DFT results

Y3Al5O12 (YAG) [Ia-3d, cubic], on the lattice of Y3Fe5O12; PBEsol (remark: without LO-TO splitting); highest-frequency Γ mode without LO–TO splitting 816 cm-1; vs observed: unstrained Y3Al5O12 (garnet, Ia-3d): highest zone-centre phonon 857 cm⁻¹ (powder, 300 K, Raman spectroscopy)